scheelite-type NaO₄I (+0.5% biaxial strain in the (001) plane) was studied in DFT-PBEsol, where its mean atomic volume equals 14 Å³/atom. Measurements on unstrained NaO4I (I41/a) find a volume of 14.18 Å³/atom (diffraction).

Within DFT-PBEsol, Pb₅SnSe₆ (P-3m1, no. 164) (+2% biaxial strain in the (11-20) plane) is found to have a mean atomic volume of 29 Å³/atom.

Lu₃As₂Se (P-3m1, no. 164) was studied in vdW-DF-cx, where its mean atomic volume equals 22 Å³/atom.

ordered Ba₀.₅Sr₀.₅LiP (P-3m1, no. 164) was studied in DFT-PBEsol, where its calculated minimum direct energy gap equals 1.059 eV.

Within DFT-PBEsol, Nb₃Al₂Mo₄ (P-3m1, no. 164) (-4.5% uniaxial strain along [1-100], other dimensions held) is found to have a D(E) averaged from about 0.2 eV below to about 0.2 eV above E_F of 0.655 states/eV per atom, a strain energy of 32.99 meV/atom and a tension-positive uniaxial stress of -15.38 GPa.

Zn₃PbHg₂S₆ (P1, no. 1) was studied in MACE-MPA-0 (machine-learned potential), where its mean atomic volume equals 24 Å³/atom.

Within DFT-PBEsol, Y₁₂AlSn₃ (P4/mmm, no. 123) is found to have a mean atomic volume of 27 Å³/atom.

Within SOGGA, Co₂WSi₃ (P-4m2, no. 115) is found to have a heat of formation of -0.5 eV/atom.

Within DFT-PBEsol, SiC (P-3m1, no. 164) is found to have a lowest Γ-point phonon frequency excluding acoustic modes (imaginary reported as negative) of 153.5 cm⁻¹.

Within sX-LDA, Mg₃Hg₃S₂Te₄ (P3m1, no. 156) is found to have a calculated bandgap of 0.0 eV.

Within DFT-PBEsol, In₂CaGe (Fm-3m, no. 225) (on the lattice of Li2CaGe) is found to have a D(E) averaged from about 0.2 eV below to about 0.2 eV above E_F of 0.386 states/eV per atom, a mean Fermi speed of 9.678 10⁵ m/s, an elastic stiffness c11 of 118.7 GPa, an elastic stiffness c12 of 184.2 GPa and an elastic stiffness c44 of 59.74 GPa.

Within rev-vdW-DF2, WTi₃Se₈ (P-6m2, no. 187) is found to have a D(E) averaged from about 0.4 eV below to about 0.4 eV above E_F of 0.423 states/eV per atom.

Within DFT-PBEsol, BaLaNiSbO6 (Cm) (on the lattice of BaLaNiBiO6) is found to have a mean NN distance of 2.133 Å and a mean Sb-site bond distance (CN = 6) of 2.028 Å.

Within DFT-r2SCAN, In₄Al₃Sb₂As₅ (R3m, no. 160) (-2.4% biaxial strain in the (10-10) plane, other dimensions held) is found to have a strain energy of 14.85 meV/atom and an average in-plane normal stress (+ tensile, − compressive) of -3.752 GPa.

Within DFT-r2SCAN, BaCa5ZrO8 (Immm) (remark: doubtful) is found to have a hole effective mass m_h* harmonically averaged over directions of 1.028 m_e.

Within DFT-r2SCAN, Ni₇AlGe₂ (I4/mmm, no. 139) (+1.5% biaxial strain in the (001) plane) is found to have a mean atomic volume of 12 Å³/atom.